Simulation summary

We ran HSE06 on tetragonal PbTiO3 (space group P4mm) and found that its theoretical E_gap is 2.9 eV. When CFBr2(CH3) is calculated with VASP (PBE-MBD), the E_lattice is 41.8 kJ mol⁻¹ and the molar volume Vm is 80.4 cm³/mol. We ran vdW-DF-cx on PbAcI (space group P-3m1) and found that its exfoliation energy per unit area is 11.8 meV Å⁻². When the (10-13) surface of BaPtZn (space group P63/mmc) is calculated with r²SCAN+rVV10, the surface formation energy is 0.9 J m⁻². We ran HSE06 on β-ZrNCl and found that its theoretical E_gap is 2.7 eV. Experimentally, it has a band gap of 3.0 eV. When columbite TiO2 is calculated with r²SCAN+rVV10, the formation energy per atom is -3.4 eV per atom. In the lab, TiO2 (P42/mnm) shows a formation enthalpy of -943.9 kJ/mol (298 K, CODATA review of thermochemical data). We ran r2SCAN on orthorhombic MoGaAl4 (space group C222_1, orthorhombic) and found that its volume per atom is 15 Å³ per atom. We ran r2SCAN on tetragonal AcPdP (105) (space group I4_1md, tetragonal) and found that its surface formation energy is 1.1 J m⁻². We ran VASP (PBE, rigid bands) on a 1.5% compressively strained, Cl/H-terminated Si1Ge1 slab with an areal hole concentration of 8×10¹² cm⁻² and found that its energy-gap Stark shift is -57 meV, its gate voltage is -1.31 V and its capacitive effective thickness is 1.60 nm. When Y3Cu4Si4 (space group Immm) (compare: mixture) is calculated with LDA, the LDA equilibrium volume is 15.86 Å³ per atom and the LDA formation energy is -0.713 eV per atom. When LaSiI (space group P-3m1) is calculated with r²SCAN+rVV10, the formation energy per atom is -1.3 eV per atom. We ran r²SCAN+rVV10 on orthorhombic ordered Hf0.5Zr0.5 (space group Pmma, orthorhombic) and found that its density is 9.88 g/cm³, its cohesive energy per atom is 6.32 eV per atom and its DOS at the Fermi level is 0.66 per eV per atom. We ran HSE06 (33% exact exchange in cubic BN) with charge corrections on BAs:Be ([Be] = 10^18.05 cm⁻³, growth temperature 900 °C, anion share 1) and found that its acceptor binding energy is 0.0488 eV. When tetragonal BaIr (001) (space group P4/nmm, tetragonal) is calculated with PBE (remark: perhaps lowered by a distortion), the surface formation energy is 0.3 J m⁻². When 0.5 µm of AlIn3As4, doped to 1e15 cm⁻³ is calculated with golden-rule ionisation rates on PBE orbitals with energies matched to HSE06, the electron ionization threshold Eth is 3.28 eV. When orthorhombic Na2BeF4 (space group Fddd, orthorhombic) is calculated with r2SCAN, the density is 2.64 g/cm³ and the cohesive energy per atom is 4.60 eV per atom. Experimentally, Na2BeF4 (Pnma) has a density of 2.47 g/cm³. When RbLiO (space group P4/nmm) is calculated with r²SCAN+rVV10, the magnetic moment is 0.0 μB per atom. We ran r2SCAN on cubic Ra2FeNbO6 (space group Fm-3m, cubic) and found that its magnetic moment is 0.0 μB per atom. When cubic NaLu2Os (space group Fm-3m, cubic) is calculated with r²SCAN+rVV10, the formation energy per atom is 0.0 eV per atom. When rhombohedral Ba2Rh3Pt (space group R-3m, rhombohedral) is calculated with r2SCAN, the formation energy per atom is -0.4 eV per atom. When hexagonal LaH2 (0001) (space group P6_3mc, hexagonal) (another cut of the same face) is calculated with r²SCAN+rVV10 (remark: perhaps lowered by a distortion), the surface formation energy is 0.7 J m⁻². When cubic AlAcO3 (space group Pm-3m, cubic) is calculated with r2SCAN, the formation energy per atom is -3.6 eV per atom. We ran r2SCAN on orthorhombic ordered CrAs0.5P0.5 (space group Pmma, orthorhombic) and found that its density is 5.59 g/cm³, its energy relative to competing phases is 29 meV/atom, its cohesive energy per atom is 3.77 eV per atom and its DOS at the Fermi level is 0.34 per eV per atom. When Na2DyCl5 (space group P21/c) is calculated with r²SCAN+rVV10, the formation energy per atom is -2.4 eV per atom. When tetragonal PbSn2O6 (100) (space group P4_2/mnm, tetragonal) is calculated with r²SCAN+rVV10, the surface formation energy is 1.5 J m⁻². When CaP3O8F (space group P21) is calculated with r2SCAN, the volume per atom is 14 Å³ per atom. When CsRbPb2F6 (space group Pmc21) is calculated with r2SCAN, the formation energy per atom is -2.7 eV per atom. We ran r²SCAN+rVV10 on CsKZrO3 (space group C2/m) and found that its magnetic moment is 0.0 μB per atom. When NiPdO4 (space group P2/c) is calculated with r²SCAN+rVV10, the volume per atom is 9 Å³ per atom. When Si: the Si(001) surface with 1 Cl, 2 F and 1 H added, structure 4fd71c is calculated with our DFT code (PBEsol), the ΔE vs. initial structure is -2.71 eV. We ran r²SCAN+rVV10 on rhombohedral Rb3B2C6 (space group R-3m, rhombohedral) and found that its formation energy per atom is -0.1 eV per atom. We ran r²SCAN+rVV10 on trigonal CsRbPtGe (space group P3m1, trigonal) and found that its volumetric elastic modulus is 28 GPa, its shear modulus is 11 GPa and its Young modulus is 29 GPa.